Computed values

Formula; Space group; System; Functional; Remark; Result; observed
wurtzite GaN; P63mc; at 7.5 GPa; PBE0@PBE; -; calculated E_gap 3.91 eV; GaN (P63mc) at ambient pressure: band gap 3.39 eV (bulk)
CdI2-type SnSe₂; -; -; HSE; -; calculated minimum direct energy gap 1.558 eV; smallest direct gap 1.97 eV (CdI2 type, single crystal, 77 K, allowed direct transitions, optical absorption edge)
ordered Ge₀.₅Si₀.₅O₂; P6₃; -; HSE; -; calculated E_gap 6.29 eV; -
L10 PtNi; -; -; GGA-PBE; -; "density of states within about 0.2 eV of the Fermi energy 1.477 states/eV per atom; average vF 3.224 10⁵ m/s; spin polarisation in the vicinity of the Fermi level -55.07 %; highest spin magnetic moment among all atomic sites 0.737 μ_B; relative total energy (P2 phase taken as zero) -34.74 meV per atom"; Ni0.5Pt0.5 (alloy, Fm-3m): ordered moment 0.28 μB (for Ni, magnetic diffuse neutron scattering)
Al2NP; R3m; -0.75% biaxial strain in the (0001) plane; optB86b-vdW; -; average volume per atom 15.0 A^3/atom; -
NaNO2; Imm2; -; PBE0@PBE; -; calculated minimum direct energy gap 5.392 eV; optical gap 3.14 eV (293.15 K, optical absorption edge)
Pr₂O₃; P3̄m1; [0001] axis strained uniaxially by +1%; GGA-PBEsol; -; "unit cell dimension a 3.771 Å; lattice parameter c 5.917 Å; ρ 7.515 g cm⁻³; average nearest-neighbor distance 2.341 Å; shortest center-to-vertex distance in the O coordination polyhedron 2.274 Å; maximum distance from O to its first-shell neighbors 2.610 Å"; "unstrained Pr2O3 (A-type (hexagonal La2O3 type), P-3m1): a = 3.85, c = 6 Å; unstrained Pr2O3 (trigonal, P-3m1): density 6.88 g/cm³"
NiIrSi₂; Pmc2₁; -; PET-OMat-S (machine-learned potential); -; formation energy per atom -0.58 eV/atom; -
SnZr₂Ba₃O₉; P4/mmm; -; MACE-MPA-0 (machine-learned potential); -; bulk elastic modulus 142 GPa; -
NiMgF₄; Cmmm; -; GGA-PBEsol; -; bulk elastic modulus 112 GPa; -
AlBa₂SbO₆; P4/mmm; -; GGA-PBEsol; -; "shear modulus (VRH average) 107.2 GPa; E_Hill 260.4 GPa; C11 291.9 GPa; C12 95.82 GPa; C13 95.34 GPa"; -
VTiP₄O₁₄; P1; (001) in-plane biaxial strain of -2%; GGA-PBE; -; magnetic moment 0.05 μB per atom; -
Be₂Li₂CS; P4mm; -; mBJ; -; calculated E_gap 2.26 eV; -
Al5P3As2; R3m; -; HSE; -; calculated minimum direct energy gap 3.053 eV; -
SnW₃Se₆Te₂; P6̄m2; -; MACE-MPA-0 (machine-learned potential); doubtful: it includes the strain energy of another functional's geometry; formation energy per atom -0.26 eV/atom; -
Si₅Ge₇; Cm; under 2 GPa; Tersoff (force field); -; average volume per atom 21.0 A^3/atom; -